Simulation summary

PBEsol run on HgBa (Pm-3m) finished: density of states within about 0.2 eV of the Fermi energy = 0.677 states/eV per atom, average vF = 6.878 10⁵ m/s, direction-averaged ωp = 5.094 eV, orientation-averaged ρλ product = 13.97 10⁻¹⁶ Ω m²
LDA run on tetragonal TiBaO3 finished: atomic volume = 12.3 A^3/atom [expt.: volume = 12.85 Å³/atom (diffraction)]
r²SCAN run on Sn2Ge3Si3 (Cm) finished: atomic volume = 24.5 A^3/atom
PBE run on HfTaZr2Si4 (Pmmm), on the lattice of HfTaTi2Si4 finished: mean nearest-neighbour distance = 2.631 Å, mean bond length between the Zr site and its 12 nearest neighbours = 2.833 Å
TPSS run on GeSb2Se2Te2 (R-3m) finished: computed bandgap energy = 0.00 eV
PBEsol run on CoRhLu2C2 (Pmmm) finished: atomic volume = 14.4 A^3/atom
r²SCAN run on tetragonal BaO2 finished: atomic volume = 16.6 A^3/atom [expt.: volume = 16.33 Å³/atom (diffraction)]
SevenNet-l3i5 (machine-learned potential) run on MnS2 (Pnnm), +4.5% biaxial strain in the (001) plane, other dimensions held finished: strain energy Es = 43.62 meV per atom, mean in-plane normal stress in the tension-positive convention = 9.011 GPa
optB88-vdW run on BiCuO2 (P4mm) finished: density of states within about 0.2 eV of the Fermi energy = 0.198 states/eV per atom, average vF = 4.993 10⁵ m/s
PBEsol run on Ba3Si4 (P42/mnm), -0.75% biaxial strain in the (110) plane finished: unit cell dimension a = 8.396 Å, c-axis lattice parameter = 11.71 Å, crystal density = 4.218 g/cm³, mean nearest-neighbour distance = 2.805 Å, distance from silicon to the closest atom in its first coordination shell = 2.410 Å, longest Si bond length in the first coordination shell = 2.443 Å [expt.: unstrained Ba3Si4 (P42/mnm): a = 8.523, c = 11.832 Å]
PBE0 run on B6N5P (P-6m2) finished: computed min. direct gap = 0.951 eV
PBEsol run on omega-Ti finished: atomic volume = 16.4 A^3/atom [expt.: Ti (P63/mmc): volume = 17.64 Å³/atom (diffraction)]
SevenNet-l3i5 (machine-learned potential) run on VWGeSi3 (P4mm) (remark: without LO-TO splitting) finished: highest phonon wavenumber at q = 0 (without LO–TO splitting) = 477 1/cm
PET-OMat-S (machine-learned potential) run on perovskite ZnKF3 finished: incompressibility = 71 GPa [expt.: bulk modulus = 77.6 GPa (from measured elastic constants)]
HSE06@PBE run on Al3Ga3NAs5 (Pmm2) finished: computed min. direct gap = 1.196 eV
LAK run on W3MoSe8, 2D sheet, on the lattice of MoW3S8 finished: electron band mass = 1.21 m0
r²SCAN run on HgInGaTe4 (I-4) (remark: without LO-TO splitting) finished: highest phonon wavenumber at q = 0 (without LO–TO splitting) = 202 1/cm
MACE-MPA-0 (machine-learned potential) run on Ge11Sn (P3m1) finished: enthalpy of formation = 0.02 eV atom⁻¹
PBE0@PBE run on SnGeSi6 (P-42m), at 2 GPa finished: computed bandgap energy = 1.21 eV
r2SCAN+rVV10 run on SnReS4 (P-6m2) finished: density of states within about 0.2 eV of the Fermi energy = 0.333 states/eV per atom
PBEsol run on Hg2Nb2O7 (Fd-3m), -0.5% biaxial strain in the (001) plane (remark: without LO-TO splitting) finished: highest phonon wavenumber at q = 0 (without LO–TO splitting) = 868 1/cm
PBE+D3(BJ) run on beta-GaS (P63/mmc), +1.5% biaxial strain in the (0001) plane finished: unit cell dimension a = 3.641 Å, c-axis lattice parameter = 15.30 Å, crystal density = 3.850 g/cm³, mean nearest-neighbour distance = 2.356 Å, distance from gallium to the closest atom in its first coordination shell = 2.356 Å, longest Ga bond length in the first coordination shell = 2.449 Å [expt.: unstrained GaS (P63/mmc): density = 3.86 g/cm³ (298 K); unstrained GaS (hexagonal, layered, P63/mmc): a = 3.59, c = 15.49 Å]
PBE run on GeSSe, sheet, -1.6% biaxial strain in its plane finished: strain energy Es = 6.262 meV per atom, average in-plane stress (tensile positive) = -1.601 N/m
r²SCAN run on HfZrO4 (P21) finished: mean bond length between the Hf site and its 7 nearest neighbours = 2.140 Å
rev-vdW-DF2 run on FeBr2 (P42/mnm) (remark: not the ground state) finished: magnetic moment per atom = 1.33 μ_B/atom [expt.: FeBr2 (P-3m1): saturation moment per atom = 1.416 μB (in a saturating field, 4.2 K, magnetization above the metamagnetic transition at 3.15 T)]
PBEsol run on CuAgO (Cmme), at 10 GPa finished: atomic volume = 12.4 A^3/atom
PET-OMat-S (machine-learned potential) run on ReNbS2Se2 (P3m1) (remark: doubtful: it includes the strain energy of another functional's geometry) finished: enthalpy of formation = -0.54 eV atom⁻¹
PBEsol run on Li4TeSeO8 (Amm2), -1.5% biaxial strain in the (001) plane finished: electron band mass = 0.68 m0
PBE run on tetragonal Nb4N3, -2.4% biaxial strain in the (001) plane, other dimensions held finished: computed bandgap energy = 0.00 eV [expt.: unstrained NbN0.75 (alloy): band gap = 0 eV (metallic, no gap)]
PBE run on NiAs-type CrSb finished: density of states within about 0.2 eV of the Fermi energy = 0.578 states/eV per atom, DOS spin polarization near EF = 21.62 %, largest atomic spin magnetic moment = 2.460 Bohr magnetons [expt.: ordered moment = 2.5 μB (for Cr, 5 K, neutron powder diffraction)]
HSE06@PBE run on AlLaPAs (Pmm2) finished: computed min. direct gap = 0.861 eV
PBEsol run on zincospiroffite (Zn2Te3O8), +3% biaxial strain in the (001) plane finished: unit cell dimension a = 12.95 Å, cell parameter along the b axis = 5.365 Å, c-axis lattice parameter = 11.44 Å, crystal density = 5.438 g/cm³, mean nearest-neighbour distance = 1.939 Å, distance from zinc to the closest atom in its first coordination shell = 2.013 Å [expt.: Zn2Te3O8 (C2/c): a = 12.681, b = 5.2, c = 11.786 Å (single crystal, single-crystal X-ray diffraction, on the paper's own axes)]